According to ωB97M-V//r2SCAN+rVV10, the reaction O-H* + SiH(NMe2)3 → O-SiH(NMe2)2* + HNMe2 (first ligand exchange) on α-cristobalite SiO2(101) with 4.9 single silanols per nm² (1.63 nm² cell) (remark: r2SCAN+rVV10 missed its lab check on barriers) has an activation barrier (from the adsorbed state) of 0.37 eV, a transition-state energy (relative to the separated reactants) of -0.60 eV, a reverse barrier (from the adsorbed products) of 0.92 eV and an overall barrier (largest rise from any state to a later one, desorption included) of 0.37 eV. According to DFT-r2SCAN, a carbon atom occupying an oxygen lattice site (C_O) in monoclinic hafnium(IV) oxide (space group P21/c) (at the O site with 3 Hf neighbors (average distance 2.08 Å), spin moment 1 μB in the +5 charge state and 0 μB in the +4 charge state) (remark: it has rearranged away from the named sites; one charge is never the lowest (negative U); one vibration describes it poorly; from an extrapolated curve; such values missed their lab check) has a Huang Rhys factor (charge +5, from the geometry of charge +4) of 73. At the PBEsol on r2SCAN geometries level, an excess Al atom in non-crystalline Ta50N32O18 (initially placed in the largest voids and relaxed, averaged over sites) (remark: the same calculation in r2SCAN missed its lab check; a learned potential made the glass; the glass settled further at some sites; single hops understate the barrier to diffusion) shows a barrier of the easiest single hop of 0.92 eV and a solution energy at the easiest hop's saddle (against bulk Al) of 0.69 eV. At the r2SCAN+rVV10 level, a loss peak (mostly the Si-H stretch of SiH bonded to Ge and two Si) in the infrared difference spectrum (after less before, reacting groups only, field normal to the surface, 20 cm-1 line width) of the step GeH3* → GeH* + H2(g) (at two bonded surface atoms (Ge-GeH3 and Ge-H)) on Si(110) covered with hydrogen except at the reacting site (cell area 1.3 nm²) (remark: the product may have lower forms) shows a harmonic wavenumber of 2149 cm-1. According to DFT-r2SCAN, an O atom (bonded to 1 In, 1 Ga and 2 Zn; 2.71 Å from the defect) at an O vacancy (charge 0; the missing O was bonded to 1 In, 1 Ga and 1 Zn; nearest metals Zn at 1.4 Å, Ga at 1.7 Å, In at 1.9 Å, Zn at 2.8 Å and Zn at 3.4 Å) in reduced-density amorphous InGaZnO4 (ρ = 5.53 g cm⁻³) (remark: such values missed their lab check; a learned potential made the glass) has a quadrupole coupling C_Q of ¹⁷O of -2.98 MHz and a field-gradient asymmetry η of 0.49. At the vdW-DF2 level, SiHMe3 adsorbed on TiN(111), with a full layer of O in the places of the next N (coverage 1.08 × 10¹⁴ cm⁻², molecular state) (remark: not checked against measurements; an idealized termination) shows an adsorption energy (negative if bound) of -0.35 eV. At the LAK ΔSCF on r2SCAN geometries level, an added O atom (bonded to 1 Ti at 2.02 Å and 2 Hf at 2.08 to 2.09 Å; 2.0 Å into the amorphous HfO2 from the electrode's outer plane) at interstitial O (2.0 Å into the amorphous HfO2 from the electrode's outer plane) in a stack of TiN(001)/a-HfO2/a-SiO2/TiN(001) with 1.7 nm⁻² of excess O (remark: atoms' shifts narrowly missed their lab check; one small model of the interface; includes a wider rearrangement of the stack; atoms move off their sites; the oxide's binding energies are probably too high) shows a core-level O 1s binding energy (from the Fermi level, calibrated to one measured line) of 530.63 eV. At the ωB97M-V/C-PCM//B3LYP-D4 level, the aqueous cleavage of the Ta-O bond of TaO(OH)2-OTaO(OH)2 (a cluster model of Ta2O5) by acid hydrolysis with H3O⁺ (4 further explicit waters, etchant at 1 mol/L, hydrolysis) (remark: this method missed its lab check; the change with temperature is unreliable; the metal has fewer neighbors than in many solids, so may react far more easily than its film; the metal may hold too few waters; ωB97M-V's barriers on metals are below measured ones; forms with a further bridge, which can be much lower, were left out) shows a log10 of the Eyring rate per bond in s⁻¹ (80 °C, 1 mol/L of etchant) of -1.3 and a log10 of the Eyring rate per bond in s⁻¹ (160 °C, 1 mol/L of etchant) of 1.3. According to r2SCAN+rVV10//rev-vdW-DF2, the reaction CHCH(C)O* → CHCHO* + C* on Rh(211) (remark: not checked against measurements; the slab's lower magnetic state isn't used) has a reaction energy (each species adsorbed separately) of -0.99 eV. At the PBE0-D3(BJ)//ωB97X-D3(BJ) level, the gas-phase dissociative ionization e⁻ + HtBu-amd → (CH3)3CNHC(CH2)NC(CH3)3⁺ (rearranged) + H + 2 e⁻ (parent molecule: N,N'-di-tert-butylacetamidine) shows a thermochemical threshold energy at 0 K of 9.64 eV. At the transition-state theory on r2SCAN+rVV10 level, RuO4 adsorbed on a full inhibitor layer of benzenethiol (bound by PhSH + NH2* → C6H5S* + NH3; 3.4 per nm²), less one molecule per cell, on amorphous Si3N4 with 4.3 NH2 and 4.3 NH per nm² (1.16 nm² cell) (remark: not checked against measurements; one patch of a glass that a learned potential made; the slab has a lower form; with estimated vibrations) shows a Arrhenius activation energy of molecular desorption (250 °C) of 0.47 eV, a log10 of the prefactor of molecular desorption in s⁻¹ (250 °C) of 15.4, a log10 of the rate constant of molecular desorption in s⁻¹ (150 °C) of 9.8, a log10 of the rate constant of molecular desorption in s⁻¹ (250 °C) of 10.9 and a log10 of the rate constant of molecular desorption in s⁻¹ (350 °C) of 11.6. According to rev-vdW-DF2, the band of the Mo-Cl stretch of Cl bonded to Mo (one mode per cell) at the reacting site after the step MoO2Cl2 → MoOCl2* + O* on clean Ru(0001) surface (cell area 1.0 nm²) (remark: the product may have lower forms) has a mean length of the stretching bonds of 2.280 Å. At the r2SCAN + T-matrix and Boltzmann transport level, a manganese atom occupying a gallium lattice site (Mn_Ga) in wurtzite gallium mononitride (neutral defect with 4 unpaired electrons, concentration 1 × 10²⁰ cm⁻³, directionally averaged) (remark: this method missed its lab check; leaves out scattering by the defect's spin or reorientation) shows a reduction of the lattice thermal conductivity at 300 K of 47 % and an added thermal resistivity at 300 K of 3.7 m K/kW. At the rev-vdW-DF2 level, 3L H-MoTe2 (AbA CaC AbA) (site letters run upward through the stack, cations lowercase and anions uppercase) (remark: not checked against measurements) shows a spacing between the facing atomic planes of layers 1 and 2 (from the bottom) of 3.442 Å and a spacing between the facing atomic planes of layers 2 and 3 (from the bottom) of 3.442 Å. According to r2SCAN ΔSCF on r2SCAN+rVV10 geometries, an N atom (in C6H18N3Si; bonded to 2 C and Si; N-C 1.45 Å, N-Si 1.72 Å) of reacted SiH(NMe2)3 (split into C6H18N3Si (on Si) and H (on Ni)) on NiSi(010) (clean surface, Pnma indexing, b = shortest axis) (adsorbed at a surface density of 0.89 × 10¹⁴ per cm²) (remark: its lab check passed, but had no case like this; the thin slab distorts; the surface is metastable, as it has a lower form; other products may be lower; the hole is probably overscreened in this small cell) has a core-level N 1s binding energy (from the Fermi level, calibrated to one measured line) of 399.22 eV. According to harmonic transition-state theory on RPBE//rev-vdW-DF2, scission of CH3CHCH2* into CH3CHCH* and H* on γ-TiAl(110) terminated by Al has a log10 of the forward rate constant in s⁻¹ (200 °C) of 2.9, a log10 of the forward rate constant in s⁻¹ (300 °C) of 4.3, a log10 of the forward rate constant in s⁻¹ (400 °C) of 5.3, a log10 of the backward rate constant in s⁻¹ (300 °C, per site at unit coverages) of 4.3 and a log10 of the reaction probability per collision from the gas (300 °C) of -12.5. At the DFT (LDA) level, polar orthorhombic (Pca21) HfO2 with Gd on 6.25% of the cation sites and compensating vacancies on 1.56% of the O sites ((111) film at +3% biaxial strain, one quasi-random Hf30Gd2O63 cell) (remark: not checked against measurements) shows a mean static permittivity (at fixed strain) of 26.9, a static permittivity normal to the film (at fixed strain) of 24.9, a mean optical permittivity of 5.08, a static permittivity along the long axis a (at fixed strain) of 21.4, a static permittivity along b (at fixed strain) of 28.4 and a static permittivity along the polar axis c (at fixed strain) of 30.9. According to r2SCAN+rVV10, one V atom on free-standing pristine graphene (remark: not checked against measurements; assumes that the spin changes freely) has a barrier to pass through the sheet from where it lands of 6.71 eV. At the rev-vdW-DF2//r2SCAN+rVV10 level, the reaction Hf(MeCp)2Me(OMe) → C14H19HfO* + H* (by C-H scission; Hf(MeCp)2Me(OMe) = methoxo(methyl)bis(methylcyclopentadienyl)hafnium) at a full inhibitor layer of 3-hexyne (bound by hexyne → C6H9* + ½ H2; 3.4 per nm²) on clean W(110) surface (1.48 nm² supercell) (remark: not checked against measurements) shows a transition-state energy (relative to the separated reactants) of 1.43 eV, an activation barrier (from the adsorbed state) of 2.06 eV and a shift of the transition-state energy by the inhibitor (inhibited less uninhibited surface, each at its best site) of 3.82 eV. At the PBEsol on r2SCAN+rVV10 geometries level, a free-standing brookite TiO2(100) slab with 6 cation layers (indices for (a, b, c) = (9.2, 5.4, 5.1) Å, 1 H2O(ads) per 28 Å² on each side) (remark: the same calculation in r2SCAN+rVV10 missed its lab check) shows a surface energy (mean of both faces, relative to the crystal and free H2O at 0 K) of 0.26 J/m2 and an energy change from the bare film (per H2O taken up, negative if favorable) of -1.296 eV. At the DFT-PBEsol level, tetragonal (P42/nmc) Hf0.5Zr0.5O2 with Ca on 3.12% of the cation sites and compensating vacancies on 1.56% of the O sites (clamped to the polar phase's (001) plane at 0% biaxial strain, in its own lowest orientation, one quasi-random Zr16Hf15CaO63 cell) (remark: not checked against measurements) shows a shortest edge of the pseudocubic cell of 5.039 Å, a middle edge of the pseudocubic cell of 5.063 Å and a longest edge of the pseudocubic cell of 5.245 Å. At the r2SCAN on r2SCAN+rVV10 geometries level, free-standing SnO2 in the rutile structure (P42/mnm, (110) slab, thickness = 4 cation layers) (2×1 cell of area 43 Å², 2 O on each side replaced one-for-one with NH) (remark: not checked against measurements) shows a surface energy (mean of both faces, relative to the crystal and free NH3 and H2O at 0 K) of 1.51 J/m2, an energy relative to the bulk rutile (P42/mnm) phase and free NH3 and H2O at 0 K of 506.2 meV per cation and an energy change from the bare film (per O replaced by NH, taking up NH3 and giving off H2O, negative if favorable) of 0.276 eV. At the HSE06 (relaxed in HSE06) + transition-state theory with r2SCAN prefactors level, an O vacancy in amorphous In-Ga-Zn oxide (In:Ga:Zn = 2:3:1) (174-atom sample no. 4) (remark: a learned potential made the glass; not checked against measurements; corrected for the glass's own relaxation) shows an activation energy of the defect's diffusivity (charge +2, 100 to 400 °C) of 1.21 eV and a log10 of the diffusivity's Arrhenius prefactor in cm²/s (charge +2, 100 to 400 °C) of -0.7. In the lab, Al2O3 (R-3c) shows a = 4.766, c = 13.01 Å (diffraction). According to DFT-PBEsol, sapphire (aluminum(III) oxide) has a lattice constant a of 4.773 Å and a lattice constant c of 13.008 Å. At the LDA + Kubo-Greenwood on PBEsol geometries level, amorphous Mo30Si45O25 (melt-quenched, atoms at rest) (remark: the same calculation in r2SCAN missed its lab check on glasses; the true value may be far higher, owing to localization; such Si-rich glasses come out far too low; its elements have begun to separate, so it may depend on the cell's size; a learned potential made the glass) shows a residual resistivity of 434 μΩ cm. At the PBEsol on rescaled r2SCAN geometries (VASP) level, interstitial iron at an extrinsic stacking fault (ESF) on the (111) plane of germanium (Ge) (space group Fd-3m) (charge state 0, relative to its most stable bulk site) (remark: not checked against measurements; the reference site may not be converged) shows a site energy (0.5 Å from the fault's middle, beside 4 Ge) of -0.019 eV and a site energy (3.3 Å from the fault's middle, beside 6 Ge) of -0.169 eV. At the scalar-relativistic CCSD(T) level, an isolated pair of neutral V and Xe atoms (lowest electronic state found, relative to the separate atoms) (remark: not checked against measurements) shows an interaction energy (0.9 Å apart) of 275.2 eV, an interaction energy (1 Å apart) of 184.1 eV, an interaction energy (1.1 Å apart) of 122.5 eV, an interaction energy (1.2 Å apart) of 82.72 eV, an interaction energy (1.3 Å apart) of 56.43 eV and an interaction energy (1.4 Å apart) of 39.13 eV. At the ωB97M(2)//PBE0-D3(BJ) level, the gas-phase reaction RuCp2 → RuCp + Cp (remark: not checked against measurements; far from the other functionals) shows a reaction enthalpy at 298 K of 628.8 kJ/mol. According to DFT-r2SCAN, the fcc Ir(111)–fcc Ir(111) contact with a bcc W(110) interlayer 2 monolayers thick (stacking sequence from the bottom, 15:14:15 surface-cell match, coherency strain at most 1.8%, relative azimuthal rotation of close-packed rows between neighbours 11° then 11°, twin relationship between the leads) (remark: this method missed its lab check; an idealized interface) has a work of adhesion (between the W and the upper Ir) of 5.51 J/m². According to r2SCAN-D4//ωB97X-D3(BJ), the gas-phase ion-pair formation e⁻ + AsH2Me → AsH2⁻ + CH3⁺ + e⁻ (remark: not checked against measurements) has a thermochemical threshold energy at 0 K of 11.43 eV. According to r2SCAN+rVV10, InCl3 on clean Cu(111) (coverage 1.14 × 10¹⁴ cm⁻², molecular state) (remark: at best metastable, as a reacted form is lower in r2SCAN+rVV10) has a shortest bond from adsorbate In to surface Cu of 2.63 Å, a shortest bond from adsorbate Cl to surface Cu of 2.52 Å and a largest change in In-Cl bond length on adsorption of 0.205 Å. According to DFT-r2SCAN, an O atom (bonded to 3 In; 3.68 Å from the defect) at an O vacancy (charge +2; the missing O was bonded to 2 In and 1 Zn; nearest metals In at 2.2 Å, Zn at 2.4 Å, In at 2.4 Å, In at 3.1 Å and Zn at 3.2 Å) in non-crystalline In–Ga–Zn oxide with [In]:[Ga]:[Zn] = 2:1:1 (remark: not checked against measurements; a learned potential made the glass; without the cell's charged background, about 0.2 eV higher per unit of positive charge; with the core hole its sign may differ) has an initial-state O 1s binding-energy shift (relative to its element's mean in the defect-free film) of -0.53 eV and an initial-state O 1s binding-energy shift (relative to the same atom without the defect) of 0.06 eV.